PbSbAsO6 (P312) / DFT-PBE / hole mass (harmonic mean over directions) 0.674 m_e / shear modulus (Hill average) 47.47 GPa / Young's modulus (Hill average) 123.4 GPa / highest zone-centre vibration of the computed cell 653.5 cm⁻¹ / energy of mixing from PbSb2O6 and PbAs2O6 in the P-31m structure 12.95 meV/atom / Poisson's ratio (Hill average) 0.300
VTiGe2Si2 (#5) / DFT (LDA) / density of states within about 0.2 eV of the Fermi level 0.357 states/eV per atom
SnC (#156), N_C (site 1 of 3), 1-in-12 replacement / PW91 / density of states within about 0.4 eV of the Fermi level 0.153 states/eV per atom
HfNCl (#59) / r2SCAN+rVV10 / calculated band gap 2.57 eV; vs experimental value: HfNCl (β, R-3m): band gap 3.5 eV (indirect, approximate)
ordered Al1.5Ga0.5O3 (#146), Si_Ga, 1-in-4 replacement / DFT-PBE / lattice constant a 4.878 Å / lattice constant c 13.27 Å / mean distance from the doped site to its 6 nearest neighbours 1.862 Å / change in volume per atom 0.386 %
ZnCaF4 (#88) / DFT-PBEsol / calculated smallest direct gap 5.197 eV
Ti2PBr (#187) / DFT-PBE / lowest optical phonon at the zone centre (negative if imaginary) 133.6 cm⁻¹
ordered MgSn0.5Si0.5N2 (#7), V_N^0 (site 1 of 4), 32 atoms/cell / r2SCAN+D3(BJ) / net spin moment of the cell 1 μB / largest spin moment on one atom 0.142 μB
Si2CGe (#8), (010) slab, slab thickness = 6.8 Å / DFT-PBEsol / mean distance to the nearest neighbour 1.978 Å / distance between the film's outermost nuclei 6.349 Å / shortest distance between two atoms 1.798 Å
ordered Al0.25In0.75As (#215) / DFT-PBE / density 4.985 g/cm³ / mean distance to the nearest neighbour 2.571 Å / lattice constant a 6.069 Å / mean distance from In to its 4 nearest neighbours 2.669 Å / mean distance from Al to its 4 nearest neighbours 2.512 Å
SnPtS2Se2 (C2/m), sheet, 1 layer / PBE+D3(BJ) / mean distance to the nearest neighbour 2.481 Å / height between the outermost atoms 3.141 Å / lattice constant a 3.681 Å / lattice constant b 6.348 Å
LaBC (#107) / PET-OMAD-S (machine-learned potential) / volume 17.7 Å³/atom
ordered Sr2Zr0.5Ti0.5MnO6 (#139) / DFT-PBEsol (remark: not the ground state; doubtful) / density of states within about 0.4 eV of the Fermi level 0.130 states/eV per atom / spin polarisation near the Fermi level 83.23 %
ordered InSe0.25S0.75 (#6) / DFT-PBEsol / bulk modulus 33 GPa
La2GeI2 (#12) / DFT (LDA) / volume 35.5 Å³/atom; vs experimental value: La2GeI2 (P-3m1): volume 37.29 Å³/atom (diffraction)
Sr4As2O (#139), Ba_Sr (10-fold site), 1-in-20 replacement / DFT-HSE06 / calculated widest gap near the Fermi level 1.800 eV / calculated gap between filled and empty levels 1.800 eV
Nb2CN (#156), (11-20) slab, slab thickness = 6.5 Å / DFT-PBEsol / mean distance to the nearest neighbour 1.978 Å / distance between the film's outermost nuclei 4.946 Å / shortest distance between two atoms 1.942 Å
AgO (#131), (101) slab, slab thickness = 8.3 Å / DFT-PBEsol / work function 5.53 eV
YSc2AlN4 (P1) / DFT (LDA) / energy of formation -2.17 eV/atom
NiO (#166), V_O^0, 28-atom supercell, O-rich conditions / DFT-PBE (remark: doubtful) / defect formation energy 2.45 eV
Al2In3Y3N8 (#8) / DFT (LDA) / lattice constant a 21.07 Å / lattice constant b 3.242 Å / lattice constant c 5.614 Å / density 6.762 g/cm³ / mean distance to the nearest neighbour 2.218 Å / β of the conventional cell 95.33 °
InSc4Y3N8 (#6), V_Sc^0 (site 3 of 4), 32-atom cell, μi = μi(pure element) / DFT-PBE / defect formation energy 8.59 eV
Cu, (110) slab, slab thickness = 7.6 Å / PBEsol+D3(BJ) (remark: doubtful: it includes the strain energy of another functional's geometry) / surface energy 2.86 J/m2; vs experimental value: Cu (Fm-3m): mean surface energy 1.72 J/m² (solid at melting point)
InGaS2, sheet / HSE06@PBE / calculated band gap 2.98 eV